Calculated properties

SrPbF4 (R-3m)
functional: DFT (PBE)
lattice parameter a: 4.193 Å
cell length c: 20.50 Å
density: 5.918 g/cc
mean nearest-neighbour distance: 2.546 Å
shortest interatomic distance: 2.528 Å

orthorhombic magnesium germanium nitride
functional: DFT (PBE)
lattice parameter a: 5.562 Å
unit-cell edge length b: 6.674 Å
cell length c: 5.234 Å
density: 4.272 g/cc
mean nearest-neighbour distance: 1.935 Å
average distance from Ge to its 4 nearest neighbors: 1.893 Å
experiment: a = 5.494, b = 6.611, c = 5.166 Å (wurtzite-derived orthorhombic, powder, on the paper's own axes), density = 4.41 g/cm³ (X-ray density, X-ray powder diffraction)

Na4TlF4Br (C2/m)
functional: DFT (PBEsol)
lattice parameter a: 6.180 Å
unit-cell edge length b: 3.569 Å
cell length c: 15.07 Å
density: 4.563 g/cc
mean nearest-neighbour distance: 2.478 Å
average distance from F to its 6 nearest neighbors: 2.489 Å

LuNi₂B₂C (lutetium nickel borocarbide) (I4/mmm, No. 139), point defect S_{B}, 1 of 10 replaced
functional: DFT (PBEsol)
lattice parameter a: 3.447 Å
cell length c: 10.63 Å
average distance from the dopant site to its nearest neighbor: 1.679 Å
volumetric strain based on volume per atom: 2.442 %

Al₂InSb₃ (P3m1, No. 156)
functional: DFT (PBEsol)
lattice parameter a: 4.430 Å
cell length c: 21.89 Å

Zn₃S₂Se (Cm, No. 8), +1.2% biaxial strain in the (11-20) plane ({110} of the parent cubic lattice)
functional: DFT (PBE)
lattice parameter a: 6.869 Å
unit-cell edge length b: 3.878 Å
cell length c: 9.722 Å

BaSe3 (P-421m)
functional: r2SCAN meta-GGA
lattice parameter a: 7.354 Å
cell length c: 4.280 Å
experiment: a = 7.28, c = 4.25 Å (powder, Guinier X-ray diffraction)

Al₂Ga₃BAsSb₅ (P1, No. 1)
functional: DFT-LDA
lattice parameter a: 4.130 Å
unit-cell edge length b: 7.181 Å
cell length c: 10.94 Å

FeCeSi (P4/nmm, No. 129)
functional: DFT (PBE)
lattice parameter a: 4.044 Å
cell length c: 6.688 Å
density: 6.805 g/cc
mean nearest-neighbour distance: 2.528 Å
shortest interatomic distance: 2.342 Å
experiment: a = 4.062, c = 6.752 Å (tetragonal, X-ray diffraction)

C15 TiCo2 (Fd-3m), Zr substituting for Ti, 25% Zr
functional: r2SCAN meta-GGA
lattice parameter a: 6.648 Å
average distance from the dopant site to its 16 nearest neighbors: 2.817 Å
volumetric strain based on volume per atom: 3.203 %

AlGaO₃ (R3, No. 146)
functional: DFT (PBEsol)
lattice parameter a: 4.943 Å
cell length c: 13.51 Å
density: 5.045 g/cc
mean nearest-neighbour distance: 1.882 Å
average distance from Ga to its 3 nearest neighbors: 1.930 Å

TiZr₂HfN₄ (R3m, No. 160)
functional: DFT (PBE)
lattice parameter a: 3.189 Å
cell length c: 31.12 Å

Al₄PbBaTe₈ (P422, No. 89)
functional: DFT (PBE)
lattice parameter a: 8.476 Å
cell length c: 6.757 Å

Ti₃CN₂ (P-3m1, No. 164), point defect Sn_{Ti} (next to 3 C and 3 N), 1 of 12 replaced
functional: DFT (PBEsol)
lattice parameter a: 3.020 Å
cell length c: 7.419 Å
average distance from the dopant site to its 6 nearest neighbors: 2.194 Å
volumetric strain based on volume per atom: 2.779 %

hcp Zn (P63/mmc)
functional: DFT (PBE)
lattice parameter a: 2.648 Å
density: 7.090 g/cc
mean nearest-neighbour distance: 2.648 Å
average distance from Zn to its 12 nearest neighbors: 2.798 Å
experiment: a = 2.665, c = 4.947 Å (293 K), density = 7.15 g/cm³ (hcp)

Cu4Zn (P-6m2)
functional: DFT (PBE)
lattice parameter a: 2.607 Å
cell length c: 20.95 Å

Hf3ZrO8 (Pmm2), N substituting for O (site 3 of 6), 3.12% N
functional: DFT (PBEsol)
lattice parameter a: 3.575 Å
unit-cell edge length b: 7.154 Å
cell length c: 5.173 Å
average distance from the dopant site to its 2 nearest neighbors: 2.085 Å
volumetric strain based on volume per atom: 0.336 %

SnCd₂SSe₂ (P3m1, No. 156), point defect Ga_{Cd} (next to 6 Se), Ga doping level: 25%
functional: r2SCAN meta-GGA
lattice parameter a: 4.020 Å
cell length c: 9.887 Å
average distance from the dopant site to its 6 nearest neighbors: 2.794 Å
volumetric strain based on volume per atom: -1.698 %

ZnMg₃O₄ (Pm-3m, No. 221), point defect Li_{Zn}, 1 of 4 replaced
functional: r2SCAN meta-GGA
lattice parameter a: 4.199 Å
average distance from the dopant site to its 6 nearest neighbors: 2.137 Å
volumetric strain based on volume per atom: -1.394 %

1T-SnSe2 (P-3m1)
functional: r2SCAN+D3(BJ)
lattice parameter a: 3.826 Å
cell length c: 6.221 Å
experiment: a = 3.81, c = 6.14 Å (single crystal)

InScYN₃ (P-3m1, No. 164), point defect O_{N} (next to 3 In and 3 Sc), 1 of 18 replaced
functional: DFT (PBEsol)
lattice parameter a: 3.313 Å
cell length c: 15.97 Å
average distance from the dopant site to its 6 nearest neighbors: 2.368 Å
volumetric strain based on volume per atom: -0.114 %

V₂Nb₄C₃ (C2/m, No. 12), point defect W_{V}, W doping level: 12.5%
functional: r2SCAN meta-GGA
lattice parameter a: 15.90 Å
unit-cell edge length b: 3.063 Å
cell length c: 4.864 Å
average distance from the dopant site to its 3 nearest neighbors: 2.118 Å
volumetric strain based on volume per atom: 0.370 %

ZnIn₂S₄ (zinc thioindate) (I4₁/amd, No. 141)
functional: DFT (PBEsol)
lattice parameter a: 7.483 Å
cell length c: 10.59 Å

Al₂YLuO₆ (Imm2, No. 44), point defect Zr_{Lu}, 1 of 4 replaced
functional: DFT (PBE)
lattice parameter a: 5.261 Å
unit-cell edge length b: 7.464 Å
cell length c: 5.252 Å
average distance from the dopant site to its 5 nearest neighbors: 2.240 Å
volumetric strain based on volume per atom: -0.065 %

anti-K2NiF4-type Bi₂Ca₄O
functional: DFT (PBEsol)
lattice parameter a: 4.695 Å
cell length c: 16.35 Å
density: 5.474 g/cc
mean nearest-neighbour distance: 2.684 Å
shortest interatomic distance: 2.348 Å
experiment: a = 4.719 Å

TiMo5 (P2/m)
functional: DFT (PBE)
lattice parameter a: 2.762 Å
unit-cell edge length b: 4.452 Å
cell length c: 7.688 Å
density: 9.268 g/cc
mean nearest-neighbour distance: 2.708 Å
conventional-cell β: 90.39 deg

Au₃K₃Sb₂ (R-3m, No. 166)
functional: DFT (PBE)
lattice parameter a: 6.380 Å
cell length c: 21.80 Å
experiment: a = 6.198, c = 21.52 Å (diffraction)

InGaSb₂ (P3m1, No. 156), point defect Si_{Ga}, Si doping level: 11.1%
functional: DFT-LDA
lattice parameter a: 4.426 Å
cell length c: 7.256 Å
average distance from the dopant site to its 4 nearest neighbors: 2.645 Å
volumetric strain based on volume per atom: 0.249 %

MgAu₂ (I4/mmm, No. 139), point defect Zn_{Mg}, Zn doping level: 20%
functional: r2SCAN meta-GGA
lattice parameter a: 3.423 Å
average distance from the dopant site to its 10 nearest neighbors: 2.819 Å
volumetric strain based on volume per atom: -1.194 %

GeSSe (P3m1, No. 156)
functional: PBE+D3(BJ)
lattice parameter a: 3.505 Å
cell length c: 5.830 Å
density: 4.918 g/cc
mean nearest-neighbour distance: 2.479 Å
average layer-to-layer distance: 5.830 Å
experiment: GeSSe (α): density = 4 g/cm³

ZnCd₄S₂Te₃ (Cm, No. 8)
functional: DFT (PBE)
lattice parameter a: 7.665 Å
unit-cell edge length b: 4.425 Å
cell length c: 18.29 Å

AlInSb₂ (P3m1, No. 156)
functional: DFT (PBE)
lattice parameter a: 4.518 Å
cell length c: 7.444 Å
density: 4.863 g/cc
mean nearest-neighbour distance: 2.736 Å
shortest interatomic distance: 2.696 Å